FeLaO₃ (R-3c, #167), alternating spin-up and spin-down (0001) planes by DFT (PBEsol) => lattice constant a 5.551 Å, c-axis lattice parameter 13.27 Å, crystallographic density Dx 6.832 g cm⁻³, mean nearest-neighbour (NN) spacing 2.065 Å [measured: FeLaO3 (orthorhombic perovskite, Pbnm, Pnma): density = 6.705 g/cm³ (powder, XRD Rietveld refinement)]
Mo₄W₃ (Fmmm, #69), +0.8% (001) biaxial strain by DFT (PBE) => lattice constant a 3.198 Å, b lattice parameter 4.525 Å, c-axis lattice parameter 31.17 Å, crystallographic density Dx 13.77 g cm⁻³, mean nearest-neighbour (NN) spacing 2.737 Å, minimum first-shell distance around W 2.743 Å
Mo₂SSe₂Te (Cm, #8), uniaxial strain ε = +1.2% along [001] by r2SCAN+D3(BJ) => lattice constant a 26.90 Å, b lattice parameter 3.313 Å, c-axis lattice parameter 5.818 Å, crystallographic density Dx 6.686 g cm⁻³, mean nearest-neighbour (NN) spacing 2.522 Å, minimum first-shell distance around Te 2.693 Å
GeSiN2O (P21), -2% biaxial strain in the (100) plane by DFT (PBE) => lattice constant a 5.448 Å, b lattice parameter 4.926 Å, c-axis lattice parameter 5.320 Å, crystallographic density Dx 3.754 g cm⁻³, mean nearest-neighbour (NN) spacing 1.701 Å, minimum first-shell distance around O 1.639 Å
Si₄Ti₃Zr (Pm, #6), uniaxial strain ε = -1% along [010] by DFT (PBE) => lattice constant a 5.107 Å, b lattice parameter 3.652 Å, c-axis lattice parameter 6.705 Å, crystallographic density Dx 4.610 g cm⁻³, mean nearest-neighbour (NN) spacing 2.512 Å, minimum first-shell distance around Ti 2.567 Å
WSeTe (P-6m2), -1% biaxial strain in the (0001) plane by rev-vdW-DF2 => lattice constant a 3.381 Å, c-axis lattice parameter 13.68 Å, crystallographic density Dx 9.574 g cm⁻³, mean nearest-neighbour (NN) spacing 2.638 Å, minimum first-shell distance around Se 2.562 Å, longest Se–X distance (X = first-shell neighbor) 2.562 Å
MgNaSb (P4/nmm, #129), -1.2% (001) biaxial strain by DFT (PBE) => lattice constant a 4.602 Å, c-axis lattice parameter 7.750 Å, crystallographic density Dx 3.421 g cm⁻³, mean nearest-neighbour (NN) spacing 3.006 Å, minimum first-shell distance around Mg 2.904 Å, longest Mg–X distance (X = first-shell neighbor) 3.599 Å [measured: unstrained MgNaSb (P4/nmm): a = 4.653, c = 7.64 Å (diffraction)]
CdO₂Pb (P4mm, #99) by rev-vdW-DF2 => lattice constant a 4.263 Å, crystallographic density Dx 8.186 g cm⁻³, mean nearest-neighbour (NN) spacing 2.266 Å
MnNaO₄Sb (P4₃22, #95) by PBE+U => lattice constant a 6.490 Å, c-axis lattice parameter 8.740 Å
Bi₂Ni₃S₂ (C2/m, #12) by DFT (PBE) => lattice constant a 11.15 Å, b lattice parameter 8.129 Å, c-axis lattice parameter 8.019 Å, crystallographic density Dx 8.341 g cm⁻³, mean nearest-neighbour (NN) spacing 2.346 Å, interaxial angle β in the conventional cell 133.9 ° [measured: a = 11.066, b = 8.085, c = 7.965 Å (powder and single-crystal X-ray diffraction, on the paper's own axes); Bi2Ni3S2 (parkerite, Pmc21): density = 8.4 g/cm³]
CoGeMgO₄ (Imma, #74), +0.5% (010) biaxial strain by DFT (PBEsol) => lattice constant a 5.900 Å, b lattice parameter 5.854 Å, c-axis lattice parameter 8.376 Å, crystallographic density Dx 5.049 g cm⁻³, mean nearest-neighbour (NN) spacing 1.931 Å, minimum first-shell distance around O 1.864 Å
Co₂MoSi₂V (P-4m2, #115), at 1.5 GPa by DFT (PBE) => lattice constant a 3.866 Å, c-axis lattice parameter 5.474 Å, crystallographic density Dx 6.514 g cm⁻³, mean nearest-neighbour (NN) spacing 2.364 Å, minimum first-shell distance around V 2.357 Å, longest V–X distance (X = first-shell neighbor) 2.357 Å
Li14Fe2O9 (P1) by PBE+U => lattice constant a 5.824 Å, b lattice parameter 5.836 Å, c-axis lattice parameter 8.069 Å
B₄FeGd (Pbam, #55) by PBE+U => lattice constant a 5.929 Å, b lattice parameter 11.47 Å, c-axis lattice parameter 3.411 Å
Eu₄MgRh (F-43m, #216) by PBE+U => lattice constant a 14.82 Å
Sr2Ag5Zn5 (P6mm), +1% biaxial strain in the (0001) plane by DFT (PBE) => lattice constant a 5.796 Å, c-axis lattice parameter 8.668 Å, crystallographic density Dx 6.858 g cm⁻³, mean nearest-neighbour (NN) spacing 2.789 Å, minimum first-shell distance around Sr 3.347 Å, longest Sr–X distance (X = first-shell neighbor) 3.674 Å